At the r²SCAN level, rhombohedral V2ZrHf2O10 [R3m, No. 160] shows a formation enthalpy of -3.18 eV atom⁻¹. According to GW (G₀W₀@PBE), zinc-blende cadmium(II) selenide [F-43m, No. 216] (using the CdS cell parameters) has a computed smallest valence-to-conduction band gap at the same k-point of 1.481 eV. When unstrained CdSe (zincblende, F-43m) is measured, the band gap is 1.67 eV. At the r²SCAN level, tetragonal niobium(III) nitride (NbN) [I41md, No. 109] (-1.5% biaxial strain parallel to (001)) (remark: without LO-TO splitting) shows an ω_max(Γ) of 594 cm⁻¹. According to GGA-PBEsol, HfZrO4 [Cmmm] (+1.5% biaxial strain in the (001) plane, other dimensions held) has a computed smallest valence-to-conduction band gap at the same k-point of 3.410 eV. According to HSEsol, HfSi5Ge6 [P3m1] has a computed band gap E_g of 0.51 eV. At the LDA level, hexagonal ordered W0.5Mo0.5SeTe [P-6m2, No. 187] (-0.75% biaxial strain parallel to (0001)) shows a computed smallest valence-to-conduction band gap at the same k-point of 0.466 eV. At the PBE+D3(BJ) level, hexagonal NbPBr [P-6m2, No. 187] shows a lowest zone-center optical phonon frequency (negative if imaginary) of 28.11 cm⁻¹. According to r2SCAN+D3(BJ), orthorhombic boron thiophosphate (BPS4) [I222, No. 23] (+2.4% biaxial strain parallel to (001)) has an a-axis length of 5.358 Å, a b-axis lattice constant of 5.734 Å, a lattice parameter c of 8.598 Å, a volumetric mass density of 2.138 g/cm³, a mean nearest-neighbour distance of 1.961 Å and a shortest P–X distance (X in the first shell) of 2.051 Å. Experimentally, BPS4 (I222) has a = 5.25, b = 5.6, c = 9.04 Å (diffraction, on the paper's own axes). Experimentally, unstrained BPS4 (α, orthorhombic, I222) has a density of 1.98 g/cm³ (experimental, not X-ray). According to LDA, orthorhombic SnTiSrBaO6 [Pmmm, No. 47] has an a-axis length of 3.994 Å, a b-axis lattice constant of 5.620 Å, a lattice parameter c of 5.644 Å, a volumetric mass density of 6.390 g/cm³, a mean nearest-neighbour distance of 2.129 Å and a shortest Sr–X distance (X in the first shell) of 2.796 Å. At the MACE-MPA-0 (machine-learned potential) level, orthorhombic AgCa [Cmcm, No. 63] (+1% biaxial strain parallel to (001)) shows a ΔE vs. the undeformed cell of 0.616 meV per atom and an average of the two in-plane principal stresses (tension taken as positive) of 0.355 GPa. At the PET-OMat-S (machine-learned potential) level, tetragonal tungsten(VI) sulfide (WS3) [P4/ncc, No. 130] (under an applied pressure of 3 GPa) (remark: doubtful: it relaxed to a cell whose proportions differ from the given one's by over 8%) shows a V/N of 23.0 Å^3/atom. According to GGA-PBEsol, a nanosheet of gallium monosulfide (GaS) has an ionization energy of 6.01 eV. At the MACE-MPA-0 (machine-learned potential) level, rhombohedral ordered PbS0.5Se0.5 [R-3m, No. 166] shows a V/N of 28.7 Å^3/atom. At the HSE06@PBE level, orthorhombic yttrium monoaluminate (YAlO3) [Imma, No. 74] (under uniaxial strain of -0.75% in the [001] direction) shows a computed smallest valence-to-conduction band gap at the same k-point of 6.355 eV. At the GGA-PBEsol level, V2WTi2C5 [R-3m] shows a formation enthalpy of -0.60 eV atom⁻¹. According to SevenNet-0 (machine-learned potential), tetragonal In2Ag2CsAs3 [P-4m2, No. 115] (+0.75% biaxial strain parallel to (001)) has a lowest zone-center optical phonon frequency (negative if imaginary) of 11.43 cm⁻¹.